Simulation summary

According to SevenNet-0 (machine-learned potential), V3As2Se3 (space group P-62m) has a volume of 18 Å³/atom. At the SevenNet-l3i5 (machine-learned potential) level, NiCo8Fe2Mn (space group Cmm2, #35) (remark: without LO-TO splitting) shows a highest zone-center phonon frequency of 277 cm-1. According to PBE+SOC, Cd3S2Se (space group P3m1) (-3% biaxial strain in the (0001) plane) has a calculated band gap of 0.4 eV. At the PBEsol level, VSiCSn (space group P3m1) shows a net magnetic moment of 0.8 μB/atom. At the PET-MAD-S 1.6 (machine-learned potential) level, ZrW2TiSi4 (space group Pmm2, #25) (remark: doubtful: it relaxed to a cell whose proportions differ from the given one's by over 8%) shows a formation energy of -0.2 eV/atom. At the LDA level, Al4PAsSb2 (space group I-4) (remark: doubtful) shows a mean electron effective mass of 0.31 m_e. At the PBE level, Nb2TiHfN4 (space group P2/m, #10) (+0.75% (001) biaxial strain) shows a volume of 11 Å³/atom. According to PBEsol, CaCO3 (calcium carbonate) (space group Pnma, #62) (-1.6% (001) biaxial strain) (remark: doubtful: the differences between the cells may be largely numerical noise or rounding) has a mean electron effective mass of 1.30 m_e. According to PBEsol, AuGa4 (space group Ccce) has a lattice constant a of 5.532 Å, a lattice constant b of 11.68 Å, a lattice constant c of 5.674 Å, a density of 8.620 g/cm³ and a mean distance to the nearest neighbour of 2.625 Å. At the SevenNet-0 (machine-learned potential) level, SnTi2PbO6 (space group P4/mmm, #123) shows a lowest optical phonon at the zone centre (negative if imaginary) of -201.1 cm⁻¹. At the MS2 level, V2InTlO6 (space group R-3, #148) (R-3 ordering, 0% unlike pairs) shows a calculated band gap of 1.9 eV. At the MACE-MPA-0 (machine-learned potential) level, V2NbSi6 (space group C222, #21) shows a volume of 13 Å³/atom. At the PBEsol level, Nb2ZrHfO8 (space group Pmm2, #25) (remark: doubtful: the average over energy may be far from the value at the Fermi level itself, and can even change the other way) shows a density of states within about 0.4 eV of the Fermi level of 0.482 states/eV per atom. At the PBE level, Ta2CrC3 (space group Immm) (+2% biaxial strain in the (001) plane) shows a net magnetic moment of 0.4 μB/atom. At the PBE level, Pb3HfNb2O9 (space group Cmmm) shows a lattice constant a of 5.808 Å, a lattice constant b of 17.43 Å, a lattice constant c of 4.106 Å, a density of 9.029 g/cm³, a mean distance to the nearest neighbour of 2.207 Å and a shortest distance from Nb to its first shell of neighbours of 2.020 Å. According to PBEsol, Mn2RhCoGe2 (space group P-6m2) has a calculated band gap of 0.0 eV. According to PBEsol, V2SbTe (space group P-6m2, #187) (remark: not the ground state) has a volume of 20 Å³/atom. According to r²SCAN, CoAgAl2 (space group P4/mmm) (+2% uniaxial strain along [001], other dimensions held) has a lowest optical phonon at the zone centre (negative if imaginary) of 82.83 cm⁻¹. According to MACE-MPA-0 (machine-learned potential), TiSiO4 (titanium orthosilicate) (space group Pmc21, #26) has a volume of 18 Å³/atom. At the HSE06@PBE level, 2H-tin(IV) sulfide ((0001) biaxial strain, ε_∥ = -2.4%, ε_⊥ = 0) shows a calculated smallest direct gap of 2.733 eV. As measured, unstrained SnS2 (CdI2 type, P-3m1) has a smallest direct gap of 2.88 eV (single crystal, forbidden direct transitions, optical absorption). At the PBEsol level, titania-II (space group Pbcn, #60) (uniaxial [001] strain of +1.6%) shows a volume of 10 Å³/atom. When unstrained TiO2 (P42/mnm) is measured, the volume is 10.39 Å³/atom (300 K, diffraction). At the PBEsol level, Mg3ZnSe4 (space group P-6m2) (remark: doubtful) shows a mean electronic relative permittivity of 6.285. According to MACE-MPA-0 (machine-learned potential), GaInP2 (space group P3m1, #156) has a formation energy of -0.3 eV/atom. At the PBEsol level, cubic LaAlO3 shows a calculated band gap of 3.4 eV. Experiment gives LaAlO3 (amorphous) a band gap of 5.6 eV. At the MACE-MPA-0 (machine-learned potential) level, Al3Mn6TaAs3 (space group P-6m2, #187) ((0001) biaxial strain, ε_∥ = -3.6%, ε_⊥ = 0) shows an energy relative to the unstrained cell of 23.90 meV/atom and a mean in-plane stress, positive in tension of -8.713 GPa. According to PBEsol, Al3Rh (space group P-6m2, #187) has a density of states within about 0.2 eV of the Fermi level of 0.485 states/eV per atom and a mean Fermi velocity of 5.332 10⁵ m/s. According to B3LYP, LaGe2TaO8 (space group I-4m2, #119) has a calculated band gap of 4.9 eV. At the GW (G0W0@LDA) level, Be2CaN2 (space group P-3m1, #164) shows a calculated smallest direct gap of 4.720 eV. According to revPBE, Ti8Mo4CN3 (space group P-3m1) (at 12 GPa) has a density of states within about 0.4 eV of the Fermi level of 0.835 states/eV per atom. According to SCAN, Ni2PdCoSi8 (space group Cm, #8) (+1.6% (010) biaxial strain) has a density of states within about 0.4 eV of the Fermi level of 0.214 states/eV per atom. According to PBEsol, CuPtOSe (space group R3m, #160) (-0.5% (10-10) biaxial strain) has a density of states within about 0.2 eV of the Fermi level of 0.627 states/eV per atom, an energy relative to the unstrained cell of 0.288 meV/atom and a mean in-plane stress, positive in tension of -0.717 GPa. According to LDA (VWN), a two-dimensional crystal of MoHfS4 (isotropic in-plane strain of +1.5%) has a calculated band gap of 0.0 eV.